Calculated properties

According to rev-vdW-DF2, ordered SnS₀.₅Se₀.₅ in Amm2 has a formation enthalpy of -0.52 eV per atom.

According to PBE+D3(BJ), AlB₃As₄ in P-6m2 has a formation enthalpy of 0.71 eV per atom.

According to r2SCAN+rVV10, HfNi₃ in R-3m has a formation enthalpy of -0.51 eV per atom. In the lab, HfNi3 (P63/mmc) shows a formation enthalpy of -200 kJ/mol.

According to LDA, CoNiAu₂Sn₄ in P2/m (remark: doubtful: it includes the strain energy of another functional's geometry) has a formation enthalpy of -0.26 eV per atom.

According to MACE-MPA-0 (machine-learned potential), TiSn2SiO8 in C2/m has a formation enthalpy of -2.32 eV per atom.

At the WC level, Mg₆S₅Se in P3m1 (remark: doubtful: it includes the strain energy of another functional's geometry) shows a formation enthalpy of -1.40 eV per atom.

At the rSCAN level, La₂RuVO₆ in P4/mmm (remark: doubtful: it includes the strain energy of another functional's geometry) shows a formation enthalpy of -2.79 eV per atom.

At the PBEsol level, Hf₂ZrC₃ in P-3m1 shows a formation enthalpy of -1.00 eV per atom.

According to PET-OMAD-S (machine-learned potential), barium zirconium selenide in Pnma has a formation enthalpy of -1.67 eV per atom.

According to optB88-vdW, PtZnSn₂ in P-3m1 has a formation enthalpy of -0.31 eV per atom.

At the PBEsol+D3 level, sodium bismuth sulfide in Cccm (remark: doubtful: it includes the strain energy of another functional's geometry) shows a formation enthalpy of -0.90 eV per atom.

According to optB88-vdW, RbPb₂O₆I in Fm-3m (remark: doubtful: it includes the strain energy of another functional's geometry) has a formation enthalpy of -0.79 eV per atom.